Calculated properties

DFT-HSE06 gives SrAlIrO6 (space group P312) a calculated direct band gap of 0.99 eV. GW (G0W0@r2SCAN) gives sulvanite Cu3VS4 (space group P-43m) a calculated direct band gap of 2.25 eV, a calculated electronic band gap E_g with SOC included of 1.95 eV and a calculated direct band gap with SOC of 2.25 eV. Experimentally, Cu3VS4 (P-43m) has a band gap of 1.3 eV (infrared absorption edge). GW (G0W0@r2SCAN) predicts that Ba2Cu2O3 (space group C2/m) has a calculated direct band gap of 3.91 eV, a QP renormalization factor Z_VBM of 0.69, a quasiparticle weight at the conduction band minimum of 0.76, a calculated electronic band gap E_g with SOC included of 3.66 eV and a calculated direct band gap with SOC of 3.89 eV. DFT-HSE06 predicts that Fe3(H2)4(PO4)2 (space group P-1) has a calculated direct band gap of 3.46 eV. DFT-r2SCAN gives Sr5Sn2As (space group I4/mcm) a calculated direct band gap of 0.57 eV and a calculated electronic band gap E_g with SOC included of 0.47 eV. GW (G0W0@r2SCAN) predicts that AgInS2 (space group Pna21) has a calculated direct band gap of 1.87 eV, a calculated electronic band gap E_g with SOC included of 1.85 eV and a calculated direct band gap with SOC of 1.85 eV. Experiment gives AgInS2 (Pna21) a band gap of 1.98 eV (300 K, polarized electroreflectance) and a band gap of 2.01 eV (10 K, photoluminescence). GW (G0W0@HSE06) gives CuHg2AlSe4 (space group I-4) a calculated direct band gap of 1.13 eV, a calculated electronic band gap E_g with SOC included of 1.08 eV and a calculated direct band gap with SOC of 1.08 eV. GW (G0W0@HSE06) predicts that Cu2HgSnTeS3 (space group Cm) has a calculated direct band gap of 0.67 eV. GW (G0W0@r2SCAN) predicts that AgHg2AlS4 (space group I-42m) has a calculated direct band gap of 1.78 eV, a calculated electronic band gap E_g with SOC included of 1.76 eV and a calculated direct band gap with SOC of 1.76 eV. G0W0@PBE gives Pb3BiV3O12 (space group Cc) (r2SCAN-optimized structure) a calculated direct band gap of 4.26 eV. DFT-HSE06 predicts that FeMo2O8(O2) (space group P-1) has a calculated direct band gap of 2.62 eV. DFT-HSE06 predicts that Rb2Cu3Br8 (space group P-1) has a calculated direct band gap of 2.08 eV. evGW0 gives alpha-Ag3VO4 (r2SCAN-optimized structure) a calculated direct band gap of 2.85 eV. GW (G0W0@r2SCAN) gives Cu2InAlTe4 (space group I-4) a calculated direct band gap of 1.60 eV, a calculated electronic band gap E_g with SOC included of 1.42 eV and a calculated direct band gap with SOC of 1.42 eV. GW (G0W0@r2SCAN) gives Cu2ScGaO4 (space group P-3m1) a calculated direct band gap of 3.50 eV, a calculated electronic band gap E_g with SOC included of 2.54 eV and a calculated direct band gap with SOC of 3.45 eV. G0W0@PBE predicts that Tl2Cu2SnS4 (space group Ibam) (r2SCAN-optimized structure) has a calculated direct band gap of 1.56 eV. DFT-HSE06 gives WTcTe4 (space group P1) a calculated direct band gap of 0.31 eV, a calculated electronic band gap E_g with SOC included of 0.06 eV and a calculated direct band gap with SOC of 0.29 eV. GW (G0W0@r2SCAN) predicts that skutterudite CoSb3 has a calculated direct band gap of 0.63 eV, a QP renormalization factor Z_VBM of 0.77, a quasiparticle weight at the conduction band minimum of 0.69, a calculated electronic band gap E_g with SOC included of 0.59 eV and a calculated direct band gap with SOC of 0.59 eV. In experiments on CoSb3 (Im-3), the band gap is 0.2 eV (skutterudite, approximate value) and the band gap is 0.03 eV (skutterudite, ultraviolet photoemission spectroscopy). GW (G0W0@r2SCAN) predicts that La3Mo2O10 (space group P1) has a calculated direct band gap of 1.12 eV, a calculated electronic band gap E_g with SOC included of 1.04 eV, a VBM splitting between the two spin channels of 2.97 eV, a CBM splitting between the two spin channels of 0.06 eV, a QP renormalization factor Z_VBM of 0.59 and a quasiparticle weight at the conduction band minimum of 0.66. G0W0@r2SCAN gives pyrochlore AgSbO3 (r2SCAN-optimized structure) a calculated direct band gap of 2.74 eV. When AgSbO3 (Fd-3m) is measured, the optical gap is 2.3 eV (at room temperature, by spectroscopic ellipsometry, on a polished pressed pellet). GW (G0W0@HSE06) predicts that PbSn3Te4 (space group Pm-3m) has a calculated direct band gap of 0.29 eV. DFT-HSE06 gives TlLaSnBr6 (space group P-31c) a calculated direct band gap of 3.85 eV, a calculated electronic band gap E_g with SOC included of 3.48 eV and a calculated direct band gap with SOC of 3.52 eV. DFT-HSE06 gives Fe3(AsO4)2(O2)4 (space group P-1) a calculated direct band gap of 1.12 eV. G0W0@r2SCAN predicts that half-Heusler HoNiSb (r2SCAN-optimized structure) (remark: 4f levels left out) has a calculated direct band gap of 1.45 eV. an optimally tuned hybrid with spin-orbit coupling predicts that beta-AgI (space group P63mc) (geometry from r2SCAN plus rVV10 nonlocal correlation) has a calculated direct band gap of 3.09 eV. When it is measured, the band gap is 2.8 eV. r2SCAN+rVV10 gives Na2Ce2US6 (space group C2/m) a calculated direct band gap of 0.21 eV. GW (G0W0@r2SCAN) predicts that SrAg2SnSe2S2 (space group C2) has a calculated direct band gap of 1.79 eV, a calculated electronic band gap E_g with SOC included of 1.12 eV and a calculated direct band gap with SOC of 1.79 eV. DFT-HSE06 gives Cs2CoCrS4 (space group Fddd) a calculated direct band gap of 1.17 eV. G0W0@PBE predicts that orthorhombic alpha-CuSCN (r2SCAN-optimized structure) has a calculated direct band gap of 3.99 eV. Measurements on CuSCN (rhombohedral beta-CuSCN, R3m) find a smallest direct gap of 3.84 eV (film, UV-vis absorption). GW (G0W0@r2SCAN) predicts that Cu2CdSiSeS3 (space group Cm) has a calculated direct band gap of 2.11 eV, a calculated electronic band gap E_g with SOC included of 2.10 eV and a calculated direct band gap with SOC of 2.10 eV. G0W0@PBE gives gamma-CuBr (space group F-43m) (on the r2SCAN structure) a calculated direct band gap of 2.27 eV. Experiment gives CuBr (F-43m) a band gap of 3.07 eV (1.6 K). GW (G0W0@r2SCAN) predicts that La2N2S (space group C2/c) has a calculated direct band gap of 1.38 eV, a calculated electronic band gap E_g with SOC included of 1.32 eV and a calculated direct band gap with SOC of 1.38 eV.